First-principles data

Formula & expt. & Theory & Average volume per atom [Å³ per atom] \\
\hline
perovskite NaUO$_3$ & volume 14.11 Å³/atom (diffraction) & r2SCAN+U & 14.1 \\